When the (10-10) face of α-Hf (16.4 Å thin film) is calculated with PBEsol, the theoretical energy band gap is 0.0 eV. Experiment gives bulk Hf (P63/mmc) a band gap of 0 eV (a metal, no gap).

When the Nb-Ni compound Nb3Ni8 (C2/m) is calculated with r2SCAN, the theoretical energy band gap is 0.0 eV.

We ran PBE on CdMg3ZnO5 (cadmium magnesium zinc oxide) (Cm) and found that its theoretical energy band gap is 1.6 eV.

When the (11-20) surface of GaAlN2 (P3m1) (6.3 Å film) is calculated with PBE, the theoretical energy band gap is 2.2 eV.

When a free-standing 2D crystal of ordered GaTe0.5Se0.5 (P3m1) (thickness of 3 layers) is calculated with HSE06@PBE, the theoretical energy band gap is 1.4 eV. When GaTe0.5Se0.5 (alloy, monoclinic, C2/m) is measured, the band gap is 1.8 eV (nanostructure, photoluminescence).

We ran PBEsol on GaB3Sb3P (R3m) and found that its theoretical energy band gap is 0.0 eV.

When SrNi2Ge2 (strontium nickel germanide) (I4/mmm) is calculated with vdW-DF-C09, the theoretical energy band gap is 0.0 eV. When it is measured, the band gap is 0 eV (ThCr2Si2 type, a metal, no gap).

When a free-standing 2D crystal of NbS2Cl2 (C2/m) (thickness of 2 layers) is calculated with PBE0@PBE, the theoretical energy band gap is 3.1 eV. Experimentally, bulk NbS2Cl2 (C2/m) has a band gap of 1.89 eV (single crystal, 298 K, indirect, optical absorption).

When the (111) face of K2PtCl6-type WRb2Cl6 (5.7 Å thin film) is calculated with PBE, the theoretical energy band gap is 0.0 eV.

When the (100) surface of rutile VO2 (P42/mnm) (13.7 Å film) is calculated with HSE03, the theoretical energy band gap is 0.0 eV. When bulk VO2 (P21/c) is measured, the band gap is 0.6 eV.

When rhombohedral perovskite AlLaO3 is calculated with MS2, the theoretical energy band gap is 4.3 eV. Measurements on it find a band gap of 5.6 eV (single crystal, optical measurement).

When the (001) face of huebnerite WMnO4 (5.0 Å thin film) is calculated with PBEsol, the theoretical energy band gap is 1.6 eV.

When the (11-20) face of HfNbC2 (hafnium niobium carbide) (P-6m2) (6.4 Å thin film) is calculated with PBEsol, the theoretical energy band gap is 0.0 eV.

We ran HSE06 on SnZnCdGeO6 (R3) and found that its theoretical energy band gap is 3.1 eV.

We ran HSE06@PBE on SnSiO4 (P-421m) and found that its theoretical energy band gap is 3.9 eV.

We ran HSE06@PBE on a free-standing 2D crystal of MoWS2Se2 (Cm) (thickness of 3 layers) and found that its theoretical energy band gap is 0.8 eV. As measured, MoWS2Se2 (alloy, P63/mmc) has an optical gap of 1.74 eV (nanostructure, UV-Vis absorbance).

When Na8HfO6 (sodium hafnium oxide) (R-3) is calculated with LDA, the theoretical energy band gap is 2.5 eV.

When the (100) surface of anatase TiO2 (I41/amd) (7.5 Å film) is calculated with HSEsol, the theoretical energy band gap is 3.8 eV. In the lab, bulk TiO2 (I41/amd) shows an optical gap of 3.2 eV (the edge, not the first allowed direct transition, at room temperature, by optical absorption).

When Si3GeN4O2 (P1) is calculated with LDA, the theoretical energy band gap is 4.0 eV.

When NbGeSb (P4/nmm) is calculated with PBE, the theoretical energy band gap is 0.0 eV.

When the (11-20) face of Mg2ZnO3 (magnesium zinc oxide) (P-3m1) (4.5 Å thin film) is calculated with HSE06, the theoretical energy band gap is 1.9 eV.

We ran WC on the (110) face of Hf-Pt-Bi compound HfPtBi (I4mm) (12.1 Å thin film) and found that its theoretical energy band gap is 0.0 eV.

When AlB2P3 (I-4m2) is calculated with r2SCAN, the theoretical energy band gap is 0.9 eV.

When the (001) face of BaPtGe (barium platinum germanide) (P213) (6.8 Å thin film) is calculated with PBE, the theoretical energy band gap is 0.0 eV.

When the Ti-Nb-Ru compound TiNbRu2 (Fm-3m) is calculated with LDA, the theoretical energy band gap is 0.0 eV.

When HfTiSn2S8 (hafnium titanium tin sulfide) (C2/m) is calculated with HSEsol, the theoretical energy band gap is 0.8 eV.

We ran LDA on InBiPCl (R3m) and found that its theoretical energy band gap is 0.0 eV.

We ran r2SCAN on FeAsCl (Pmn21) and found that its theoretical energy band gap is 0.7 eV.

When the (111) surface of fluorite CdF2 (Fm-3m) (12.7 Å film) is calculated with PBE0@PBE, the theoretical energy band gap is 5.9 eV. In experiments on bulk CdF2 (Fm-3m), the band gap is 7.8 eV (an indirect gap, at an unstated temperature).

We ran HSE06@PBE on the (110) face of cristobalite-like GeSe2 (I-42d) (10.2 Å thin film) and found that its theoretical energy band gap is 2.3 eV. When bulk GeSe2 (amorphous) is measured, the optical gap is 2.2 eV (optical absorption).

We ran B3LYP on Bi2O2Se (I4/mmm) and found that its theoretical energy band gap is 1.5 eV.

When ordered Zr0.5Ti0.5O2 (C2/m) is calculated with HSE06, the theoretical energy band gap is 5.0 eV. Experimentally, Zr0.5Ti0.5O2 (alloy, Pbcn) has a band gap of 3.65 eV (diffuse reflectance at room temperature).